Computed values

- Ni₂Cu₃Ag₃ (P-6m2, no. 187): PET-OMat-S (machine-learned potential) (remark: without LO-TO splitting) top optical phonon 266 cm-1
- Pd₂PSb₂I (P2₁, no. 4): PET-OMat-S (machine-learned potential) (remark: without LO-TO splitting) top optical phonon 264 cm-1
- Y₆GaAlN₈ (C2/m, no. 12): GGA-PBEsol (remark: without LO-TO splitting) top optical phonon 593 cm-1
- tungsten diselenide, nanosheet, +1% biaxial strain in its plane: PET-OMat-S (machine-learned potential) (remark: without LO-TO splitting) top optical phonon 297 cm-1
- SnSi7 (P-43m), +1% biaxial strain in the (001) plane: GFN1-xTB (tight binding) (remark: without LO-TO splitting) top optical phonon 435 cm-1
- rocksalt calcium selenide (Fm-3m, no. 225): MACE-MPA-0 (machine-learned potential) (remark: without LO-TO splitting) top optical phonon 157 cm-1; vs lab value: highest zone-centre phonon 168 cm⁻¹ (single crystal, infrared reflection)
- Be3CaO4 (I-42m): GGA-PBE (remark: without LO-TO splitting) top optical phonon 705 cm-1
- w-aluminum nitride, on the lattice of GaN: r²SCAN+D4 (remark: without LO-TO splitting) top optical phonon 679 cm-1; vs lab value: AlN (F-43m): highest zone-centre phonon 646 cm⁻¹ (film, infrared spectroscopic ellipsometry)
- Ni₅Te₈ (P-3m1, no. 164): PET-OMat-S (machine-learned potential) (remark: without LO-TO splitting) top optical phonon 218 cm-1
- NbWO₅ (I4mm, no. 107): MACE-MPA-0 (machine-learned potential) (remark: without LO-TO splitting) top optical phonon 848 cm-1
- NaIn₂ (I4/mmm, no. 139): GGA-PBEsol (remark: without LO-TO splitting) top optical phonon 151 cm-1
- LaNi₂ (Fd-3m, no. 227), on the lattice of HfNi2: PET-OMat-S (machine-learned potential) (remark: without LO-TO splitting) top optical phonon 349 cm-1
- Na₂MgZnAs₂ (P-4m2, no. 115): DFT-LDA (remark: without LO-TO splitting) top optical phonon 313 cm-1
- CdSb₂ (Pna2₁, no. 33): r2SCAN meta-GGA (remark: without LO-TO splitting) top optical phonon 183 cm-1
- WC-type NbN (P-6m2), -2.4% biaxial strain in the (0001) plane: RPBE (remark: without LO-TO splitting) top optical phonon 530 cm-1
- Cd4Zn2S5Te (P3m1): GGA-PBE (remark: without LO-TO splitting) top optical phonon 310 cm-1
- Hf₂CTa (Imm2, no. 44): MACE-MPA-0 (machine-learned potential) (remark: without LO-TO splitting) top optical phonon 444 cm-1
- silica (Pna2₁, no. 33), +1.6% uniaxial strain along [001], other dimensions held: BKS (force field) (remark: doubtful: it relaxed to a cell whose proportions differ from the given one's by over 8%; without LO-TO splitting) top optical phonon 1254 cm-1; vs lab value: unstrained SiO2 (rutile (stishovite), P42/mnm): highest zone-centre phonon 967 cm⁻¹ (Raman scattering)
- CuAlC₂O₆ (R-3, no. 148), -0.75% biaxial strain in the (0001) plane: GGA-PBEsol (remark: without LO-TO splitting) top optical phonon 1421 cm-1
- Ba2HfZrO6 (P4/mmm), +0.75% uniaxial strain along [001]: GGA-PBEsol (remark: without LO-TO splitting) top optical phonon 701 cm-1
- CdHgS2 (P3m1), -3.6% biaxial strain in the (10-10) plane, other dimensions held: GGA-PBE (remark: without LO-TO splitting) top optical phonon 322 cm-1
- delafossite copper indium oxide (R-3m, no. 166), +2.25% biaxial strain in the (11-20) plane, other dimensions held: GGA-PBEsol (remark: without LO-TO splitting) top optical phonon 602 cm-1; vs lab value: unstrained CuInO2 (3-layer polytype, R-3m): highest zone-centre phonon 678 cm⁻¹ (powder, Raman)
- InS (R3m): PBE+D4 (remark: without LO-TO splitting) top optical phonon 291 cm-1; vs lab value: InS (Pnnm): highest zone-centre phonon 317.6 cm⁻¹ (single crystal, 300 K, Raman scattering)
- IrNi₇Si₈ (Cm, no. 8): PET-OMat-S (machine-learned potential) (remark: without LO-TO splitting) top optical phonon 430 cm-1
- SnZrGe2 (P3m1): PET-OMAD-S (machine-learned potential) (remark: without LO-TO splitting) top optical phonon 214 cm-1
- AgScS₂ (R3m, no. 160): GGA-PBEsol (remark: without LO-TO splitting) top optical phonon 370 cm-1
- BaSnTi₂O₆ (Pmm2, no. 25): MACE-MPA-0 (machine-learned potential) (remark: doubtful: it relaxed to a cell whose proportions differ from the given one's by over 8%; without LO-TO splitting) top optical phonon 809 cm-1
- InGa₃Se₃S (P3m1, no. 156), +3% uniaxial strain along [1-100]: PET-MAD-S 1.6+D3(BJ) (machine-learned potential) (remark: without LO-TO splitting) top optical phonon 307 cm-1
- rhombohedral perovskite lanthanum gallate, -1.5% biaxial strain in the (0001) plane: GGA-PBEsol (remark: without LO-TO splitting) top optical phonon 726 cm-1
- Fe₂Ni₃Ag₃ (P4mm, no. 99): SevenNet-l3i5 (machine-learned potential) (remark: without LO-TO splitting) top optical phonon 287 cm-1
- zinc sulfide (P6₃/mmc, no. 194): GGA-PBE (remark: without LO-TO splitting) top optical phonon 280 cm-1; vs lab value: ZnS (F-43m): highest zone-centre phonon 278 cm⁻¹ (at 16 K, by Raman scattering)
- GeSiN₂O (P2₁, no. 4): GGA-PBEsol (remark: without LO-TO splitting) top optical phonon 985 cm-1